When Hg2P3Cl (space group C2/c) is calculated with HSE06, the theoretical Eg^dir is 2.30 eV and the ρ_calc is 6.56 g/cm³.
We ran HSE06 on Na1 P1 Sn1 (space group No. 156) and found that its theoretical Eg^dir is 1.93 eV.
We ran HSE06 on As2 Ga2 K2 O7 (space group No. 44) and found that its theoretical Eg^dir is 4.91 eV.
We ran r2SCAN+rVV10 on F2 O1 Sn2 (space group No. 38) and found that its theoretical Eg^dir is 2.28 eV.
We ran r²SCAN on Ag1 Bi1 S2 (space group No. 166) and found that its theoretical Eg^dir is 1.53 eV.
When As1 B1 Li2 O4 (space group No. 7) is calculated with GGA-PBEsol, the theoretical Eg^dir is 4.26 eV.
When GaSn2TaO8 (space group P2) is calculated with HSE06, the theoretical Eg^dir is 4.53 eV.
We ran HSE06 on beta-GaSe and found that its theoretical Eg^dir is 2.22 eV, its ρ_calc is 4.51 g/cm³ and its decomposition energy (negative if stable) is -97 meV atom⁻¹. When it is measured, the smallest direct gap is 1.97 eV (powder, diffuse reflectance) and the density is 5.03 g/cm³ (hexagonal).
We ran HSE06 on elpasolite Cs2NaScF6 (space group No. 225) and found that its theoretical Eg^dir is 9.46 eV.
We ran HSE06 on Mo1 N3 Rb3 (space group No. 12) and found that its theoretical Eg^dir is 2.36 eV.
We ran r2SCANh on P2 Zn1 (space group No. 33) and found that its theoretical Eg^dir is 2.55 eV and its ρ_calc is 3.58 g/cm³. As measured, P2 Zn1 (P41212) has a smallest direct gap of 2.46 eV (optical spectra). As measured, P2 Zn1 (phase not stated) has a density of 3.51 g/cm³.
When La1 S3 Sb1 (space group No. 33) is calculated with HSE06, the theoretical Eg^dir is 2.05 eV.
When FeOCl-type ZrNCl is calculated with r2SCAN+D4, the theoretical Eg^dir is 2.24 eV. Experiment gives ZrNCl (R-3m) a smallest direct gap of 3.4 eV (at an unstated temperature, by optical absorption).
When H1 Se1 Y1 (space group No. 187) is calculated with HSE06, the theoretical Eg^dir is 2.73 eV, the ρ_calc is 5.66 g/cm³ and the decomposition energy (negative if stable) is -91 meV atom⁻¹.
When Na2BaSbH (space group P4/mmm) is calculated with HSE06, the theoretical Eg^dir is 1.25 eV and the theoretical SOC-corrected band gap is 0.10 eV.
When Co2 Ni1 O6 Te1 (space group No. 148) is calculated with r2SCAN+U, the theoretical Eg^dir is 2.15 eV.
When Pt3 Se8 V2 (space group No. 55) is calculated with HSE06, the theoretical Eg^dir is 0.86 eV.
We ran HSE06 on TlOCN (space group Ima2) and found that its theoretical Eg^dir is 3.45 eV.
We ran r2SCAN+U on In2 Mn2 O7 (space group No. 227) and found that its theoretical Eg^dir is 2.15 eV.
When Bi2 S1 Te2 (space group No. 160) is calculated with HSE06, the theoretical Eg^dir is 1.32 eV. Experiment gives Bi2 S1 Te2 (R-3m) a band gap of 0.22 eV (polycrystal, from the Seebeck coefficient against temperature).
When Ba1 O2 Zn1 (space group No. 63) is calculated with r²SCAN, the theoretical Eg^dir is 1.81 eV.
We ran HSE06 on Cd8 O11 Rb6 (space group No. 15) and found that its theoretical Eg^dir is 1.73 eV.
We ran HSE06 on Na2 Sb1 Se3 Tl1 (space group No. 198) and found that its theoretical Eg^dir is 2.15 eV.
We ran r2SCAN+rVV10 on Cs1 F6 K1 Sn2 (space group No. 146) and found that its theoretical Eg^dir is 4.42 eV.